DFT results

HSE06+D3(BJ) run on C21H12OTe2 (space group #13) finished: enthalpy of formation = 0.09 eV atom⁻¹
TM run on HfRh (space group #123) finished: average volume per atom = 17.0 Å³ per atom; vs expt.: HfRh (Pm-3m): volume 16.80 Å³/atom (diffraction)
EAM (force field) run on Au6MgPt (space group #139) finished: C44 = 47.74 GPa, Poisson's ratio (Voigt–Reuss–Hill average) = 0.418, vL (polycrystal) = 3.277 km s⁻¹, speed of sound (shear waves, polycrystal) = 1.232 km s⁻¹, Debye characteristic temperature from elastic data = 161.8 K
r²SCAN run on Cs3SbF6 (space group R3) finished: conduction-band effective mass = 1.30 m0
r2SCAN+SOC run on LaTaO4 (space group Pbca), -2.4% biaxial strain in the (001) plane finished: calculated electronic band gap = 3.23 eV
HSE run on CdHgSe6Te4Zn8 (space group #5) finished: lattice constant a = 5.955 angstrom, lattice parameter b = 29.93 angstrom, lattice parameter c = 5.951 angstrom, density ρ = 5.699 g/cm³, avg. NN distance rNN = 2.543 angstrom, β (conventional cell) = 90.24 deg
LDA run on AsSb (space group #186) finished: DOS near EF (about ±0.2 eV) = 0.361 states/eV per atom, avg. Fermi velocity vF = 4.225 10⁵ m/s
HSE06@PBE run on CaIrO3-type Ga2O3 (space group Cmcm) finished: calculated electronic band gap = 3.03 eV; vs expt.: Ga2O3 (C2/m): band gap 4.8 eV
LDA run on AgC2K (space group #131) (remark: doubtful: it relaxed to a cell whose proportions differ from the given one's by over 8%) finished: conduction-band effective mass = 0.29 m0
MS1 run on PbGe8C7 (space group P3m1) (remark: doubtful: it includes the strain energy of another functional's geometry) finished: enthalpy of formation = 0.83 eV atom⁻¹
MACE-MPA-0 (machine-learned potential) run on Ag5Au5Pt2 (space group #47), +2% uniaxial strain along [010] finished: ΔE vs. the undeformed cell = 1.298 meV/atom, uniaxial stress σ (positive in tension) = 1.226 GPa
r²SCAN run on Ni5Sn (space group #65) finished: enthalpy of formation = -0.04 eV atom⁻¹
r²SCAN run on Au9MnPt2 (space group #123) finished: net spin moment = 0.39 μ_B/atom
GGA-PBEsol run on Ag3Ca2O6Ru (space group #12) finished: enthalpy of formation = -1.40 eV atom⁻¹
GGA-PBEsol run on PuRh2Si2 (space group I4/mmm), +3% biaxial strain in the (100) plane, other dimensions held (remark: not the ground state) finished: DOS near EF (about ±0.2 eV) = 1.704 states/eV per atom, spin polarization near EF = 75.00 %, maximum atom-resolved spin moment = 5.086 μB, average in-plane stress (tensile positive) = 9.307 GPa
SevenNet-l3i5 (machine-learned potential) run on Cd7Ir3 (space group #229) finished: compression modulus = 81 GPa
r²SCAN run on SrRuO3 (space group I4/mcm), at 1.5 GPa finished: (V − V0)/V0 = -0.790 %
r²SCAN run on AgGdMg2 (space group #139) finished: enthalpy of formation = -0.06 eV atom⁻¹
LDA run on IrMn3RhSe8 (space group #8) (remark: not the ground state) finished: DOS near EF (about ±0.4 eV) = 0.609 states/eV per atom, spin polarization near EF = -23.46 %, maximum atom-resolved spin moment = 3.962 μB
r²SCAN run on CrS2Sr (space group #129), on the lattice of BaCrS2 finished: net spin moment = 1.00 μ_B/atom
OFR2 run on F6MoPb (space group #225) (remark: doubtful: it includes the strain energy of another functional's geometry) finished: enthalpy of formation = -2.36 eV atom⁻¹
MACE-MPA-0 (machine-learned potential) run on HfIrSi (space group P-62m) finished: lowest optical-branch frequency at the BZ center (negative for an imaginary mode) = 64.12 cm-1
LDA run on AlIn5N3P3 (space group #156) finished: DOS near EF (about ±0.4 eV) = 0.065 states/eV per atom
r2SCAN+rVV10 run on B4Cr2InNb (space group #47), on the lattice of VCr2InB4 finished: calculated electronic band gap = 0.00 eV
GGA-PBEsol run on AgI4Li2Na (space group #40) finished: average volume per atom = 34.8 Å³ per atom
GGA-PBEsol run on Au7Cu2In2 (space group #12) finished: average volume per atom = 18.1 Å³ per atom
PET-OMat-S (machine-learned potential) run on CrNTi2 (space group #194) finished: average volume per atom = 12.5 Å³ per atom
GGA-PBEsol run on AuScTe2 (space group #122), on the lattice of AgScTe2 finished: calculated electronic band gap = 0.93 eV
GGA-PBEsol run on S2Sn, 2D slab finished: calculated smallest valence-to-conduction band gap at the same k-point = 1.803 eV
r²SCAN run on Ca3In2Li4 (space group #12) finished: DOS near EF (about ±0.2 eV) = 0.473 states/eV per atom
GGA-PBEsol run on AlGe4La2Li3 (space group #115) finished: enthalpy of formation = -0.65 eV atom⁻¹
r²SCAN run on Ag4La5Sn (space group #123), +1.12% shear strain between [110] and [001] finished: avg. NN distance rNN = 3.293 angstrom, distance from tin to the closest atom in its first coordination shell = 3.365 angstrom, longest Sn–neighbour distance in the first coordination sphere = 4.039 angstrom